Simulation summary

formula & space group & case & functional & remark & volume [Å3/atom] & observed \\
\hline
CdMnSi & P4/nmm & - & SevenNet-0 (machine-learned potential) & not the ground state; doubtful: it relaxed to a cell whose proportions differ from the given one's by over 8% & 16.8 & - \\
Cr3Ir13 & Amm2 & - & r2SCAN meta-GGA & doubtful & 14.0 & - \\
Heusler ZrRh2Sn & Fm-3m & - & WC & - & 16.9 & - \\
CoPdAuAgSn4 & Cm & - & PET-OMat-S (machine-learned potential) & - & 21.1 & - \\
Pd12AuGe3 & P4/mmm & - & PET-OMat-S (machine-learned potential) & - & 15.4 & - \\
cupric oxide & P4/nmm & - & r2SCAN+rVV10 & - & 11.4 & CuO (C2/c): volume = 9.85 Å³/atom (diffraction) \\
Y3AlTe6 & R-3 & at 1 gigapascals & r2SCAN meta-GGA & - & 31.9 & - \\
chalcopyrite copper gallium telluride & I-42d & - & HSE06 hybrid DFT & - & 27.6 & - \\
Pb2SeS & P4/mmm & biaxial ε∥ = -0.75%, (001) plane & TPSS & - & 27.7 & - \\
Rb2TiWN4 & I-4 & biaxial ε∥ = -1%, (001) plane & HISS+SOC & - & 18.1 & - \\
Ga2In2Te5Se & P1 & - & PET-OMat-S (machine-learned potential) & - & 34.4 & - \\
NiMo2Si2 & C2/m & - & DFT (PBEsol) & - & 13.1 & - \\